Simulation summary

Calculations on tetragonal ZrO₂ with DFT-r2SCAN yield a direction-averaged lattice contribution to the thermal conductivity at 300 K of 5.414 W/mK, a lattice thermal conductivity κ⊥ (normal to c) at 300 K of 5.981 W/mK, a c-axis lattice thermal conductivity at 300 K of 4.278 W/mK and an average κL at 300 K (isotopically pure) of 5.432 W/mK. When it is measured, the thermal conductivity is 2.5 W/(m K) (tetragonal, ceramic, 293 K, Y2O3-stabilised (Y-TZP)) and the thermal conductivity is 2.3 W/(m K) (TZP ceramic).
With DFT-r2SCAN, we obtain for silver scandium tin sulfide (AgScSnS₄) (space group Imma) (remark: doubtful) a direction-averaged lattice contribution to the thermal conductivity at 300 K of 2.195 W/mK.
With PET-OMAD-S (machine-learned potential), we obtain for Y₂CN₂O₂ (space group P-3m1) (+3% biaxial strain in the (0001) plane) a direction-averaged lattice contribution to the thermal conductivity at 300 K of 4.689 W/mK, a lattice thermal conductivity κ⊥ (normal to c) at 300 K of 5.361 W/mK, a c-axis lattice thermal conductivity at 300 K of 3.345 W/mK and an average κL at 300 K (isotopically pure) of 4.691 W/mK.
With PET-OMAD-S (machine-learned potential), we obtain for rocksalt MgSe (space group Fm-3m) (at 1.5 GPa) a direction-averaged lattice contribution to the thermal conductivity at 300 K of 12.59 W/mK and an average κL at 300 K (isotopically pure) of 13.04 W/mK.
With DFT-r2SCAN, we obtain for rubidium lithium zinc selenide (RbLiZnSe₂) (space group I-4m2) a direction-averaged lattice contribution to the thermal conductivity at 300 K of 2.266 W/mK, a lattice thermal conductivity κ⊥ (normal to c) at 300 K of 2.882 W/mK, a c-axis lattice thermal conductivity at 300 K of 1.033 W/mK and an average κL at 300 K (isotopically pure) of 2.332 W/mK.
Calculations on ScGe₂TaO₈ (space group I-4) with DFT-r2SCAN (remark: doubtful: two programs disagree under PBEsol) yield a direction-averaged lattice contribution to the thermal conductivity at 300 K of 8.199 W/mK, a lattice thermal conductivity κ⊥ (normal to c) at 300 K of 9.239 W/mK, a c-axis lattice thermal conductivity at 300 K of 6.119 W/mK and an average κL at 300 K (isotopically pure) of 8.258 W/mK.
With PET-MAD-S 1.6+D3(BJ) (machine-learned potential), we obtain for antifluorite K₂O a direction-averaged lattice contribution to the thermal conductivity at 300 K of 4.555 W/mK and an average κL at 300 K (isotopically pure) of 4.574 W/mK.
With PET-MAD-S 1.6 (machine-learned potential), we obtain for calcite CaCO3 (space group R-3c) (+0.75% biaxial strain in the (10-10) plane) a direction-averaged lattice contribution to the thermal conductivity at 300 K of 3.435 W/mK, a lattice thermal conductivity κ⊥ (normal to c) at 300 K of 3.352 W/mK, a c-axis lattice thermal conductivity at 300 K of 3.602 W/mK and an average κL at 300 K (isotopically pure) of 3.455 W/mK. When unstrained CaCO3 (R-3c) is measured, the thermal conductivity is 4.64 W/(m K) (in the basal plane, 273 K). When unstrained CaCO3 (calcite, R-3c) is measured, the thermal conductivity is 3.4 W/(m K) (295 K) and the thermal conductivity is 5.4 W/(m K) (along c, 300 K).
With PET-MAD-S 1.6 (machine-learned potential), we obtain for MgGa2SiN4 (space group I-42m) (+1.5% biaxial strain in the (001) plane) a direction-averaged lattice contribution to the thermal conductivity at 300 K of 71.64 W/mK, a lattice thermal conductivity κ⊥ (normal to c) at 300 K of 75.00 W/mK, a c-axis lattice thermal conductivity at 300 K of 64.93 W/mK and an average κL at 300 K (isotopically pure) of 76.38 W/mK.
With PET-MAD-S 1.6 (machine-learned potential), we obtain for chalcopyrite ZnSiAs₂ (at 6 GPa) a direction-averaged lattice contribution to the thermal conductivity at 300 K of 31.02 W/mK, a lattice thermal conductivity κ⊥ (normal to c) at 300 K of 31.81 W/mK, a c-axis lattice thermal conductivity at 300 K of 29.44 W/mK and an average κL at 300 K (isotopically pure) of 32.33 W/mK. When ZnSiAs2 (I-42d) at ambient pressure is measured, the thermal conductivity is 14 W/(m K) (298 K) and the thermal conductivity is 14 W/(m K) (300 K).
With DFT-r2SCAN, we obtain for KMgSb (space group P4/nmm) a direction-averaged lattice contribution to the thermal conductivity at 300 K of 3.798 W/mK, a lattice thermal conductivity κ⊥ (normal to c) at 300 K of 4.913 W/mK, a c-axis lattice thermal conductivity at 300 K of 1.568 W/mK and an average κL at 300 K (isotopically pure) of 3.866 W/mK.
Calculations on Al5P3As2 (space group R3m) (-1.2% biaxial strain in the (0001) plane) with PET-OMat-S (machine-learned potential) yield a direction-averaged lattice contribution to the thermal conductivity at 300 K of 43.29 W/mK, a lattice thermal conductivity κ⊥ (normal to c) at 300 K of 50.95 W/mK, a c-axis lattice thermal conductivity at 300 K of 27.97 W/mK and an average κL at 300 K (isotopically pure) of 43.29 W/mK.
Calculations on lanthanum nitride (LaN) (space group F-43m) with DFT-PBEsol yield a direction-averaged lattice contribution to the thermal conductivity at 300 K of 36.61 W/mK and an average κL at 300 K (isotopically pure) of 36.62 W/mK.
Calculations on potassium magnesium arsenide (KMgAs) (space group P4/nmm) with PET-OMAD-S (machine-learned potential) yield a direction-averaged lattice contribution to the thermal conductivity at 300 K of 3.095 W/mK, a lattice thermal conductivity κ⊥ (normal to c) at 300 K of 4.008 W/mK, a c-axis lattice thermal conductivity at 300 K of 1.268 W/mK and an average κL at 300 K (isotopically pure) of 3.147 W/mK.
With DFT-r2SCAN, we obtain for hexagonal delafossite ScCuO₂ (+2.25% shear strain between [0001] and [11-20]) (remark: doubtful: differences from other cells or methods may come from unequal k-meshes, smearings or other settings) a direction-averaged lattice contribution to the thermal conductivity at 300 K of 23.60 W/mK, a lattice thermal conductivity κ⊥ (normal to c) at 300 K of 20.86 W/mK, a c-axis lattice thermal conductivity at 300 K of 29.08 W/mK and an average κL at 300 K (isotopically pure) of 24.26 W/mK.
Calculations on CdCN2 (space group R-3m) with PET-OMat-S (machine-learned potential) yield a direction-averaged lattice contribution to the thermal conductivity at 300 K of 4.178 W/mK, a lattice thermal conductivity κ⊥ (normal to c) at 300 K of 3.674 W/mK, a c-axis lattice thermal conductivity at 300 K of 5.186 W/mK and an average κL at 300 K (isotopically pure) of 4.200 W/mK.
With DFT-r2SCAN, we obtain for Föppl-structure LiO (+0.8% biaxial strain in the (0001) plane) (remark: doubtful) a direction-averaged lattice contribution to the thermal conductivity at 300 K of 6.615 W/mK, a c-axis lattice thermal conductivity at 300 K of 5.313 W/mK and an average κL at 300 K (isotopically pure) of 6.688 W/mK.
With PET-OMAD-S (machine-learned potential), we obtain for scandium silver selenide (ScAgSe₂) (space group P-3m1) (at 1 GPa) a direction-averaged lattice contribution to the thermal conductivity at 300 K of 1.149 W/mK, a lattice thermal conductivity κ⊥ (normal to c) at 300 K of 1.278 W/mK, a c-axis lattice thermal conductivity at 300 K of 0.892 W/mK and an average κL at 300 K (isotopically pure) of 1.152 W/mK.
Calculations on the Li-Be-Bi compound LiBeBi (space group P6₃mc) with DFT-r2SCAN (remark: doubtful: two programs disagree under PBEsol) yield a direction-averaged lattice contribution to the thermal conductivity at 300 K of 6.630 W/mK, a c-axis lattice thermal conductivity at 300 K of 8.464 W/mK and an average κL at 300 K (isotopically pure) of 6.644 W/mK.
With PET-OMat-S (machine-learned potential), we obtain for strontium zinc nitride (Sr₂ZnN₂) (space group C2/m) a direction-averaged lattice contribution to the thermal conductivity at 300 K of 2.157 W/mK and an average κL at 300 K (isotopically pure) of 2.166 W/mK.
With PET-OMat-S (machine-learned potential), we obtain for B₃N₂P (space group I-4m2) (at 20 GPa) a direction-averaged lattice contribution to the thermal conductivity at 300 K of 275.4 W/mK, a lattice thermal conductivity κ⊥ (normal to c) at 300 K of 318.3 W/mK and an average κL at 300 K (isotopically pure) of 307.5 W/mK.
With PET-MAD-S 1.6 (machine-learned potential), we obtain for InGa3P4 (space group R3m) a direction-averaged lattice contribution to the thermal conductivity at 300 K of 37.66 W/mK, a lattice thermal conductivity κ⊥ (normal to c) at 300 K of 42.19 W/mK, a c-axis lattice thermal conductivity at 300 K of 28.61 W/mK and an average κL at 300 K (isotopically pure) of 39.23 W/mK.
Calculations on beta-GaSe (space group P6₃/mmc) (started as P63/mmc) with PET-OMAD-S+D3(BJ) (machine-learned potential) yield a direction-averaged lattice contribution to the thermal conductivity at 300 K of 13.90 W/mK, a lattice thermal conductivity κ⊥ (normal to c) at 300 K of 19.43 W/mK, a c-axis lattice thermal conductivity at 300 K of 2.841 W/mK and an average κL at 300 K (isotopically pure) of 14.56 W/mK. When GaSe (P-6m2) is measured, the thermal conductivity is 16.2 W/(m K) (single crystal, in the basal plane, 300 K, read from curves of Guseinov & Rasulov 1966) and the thermal conductivity is 2 W/(m K) (single crystal, along c, 300 K, read from curves of Guseinov & Rasulov 1966).
With DFT-PBEsol, we obtain for Ruddlesden-Popper Ba₂SnO₄ (space group I4/mmm) a direction-averaged lattice contribution to the thermal conductivity at 300 K of 4.480 W/mK, a lattice thermal conductivity κ⊥ (normal to c) at 300 K of 4.705 W/mK, a c-axis lattice thermal conductivity at 300 K of 4.030 W/mK and an average κL at 300 K (isotopically pure) of 4.498 W/mK.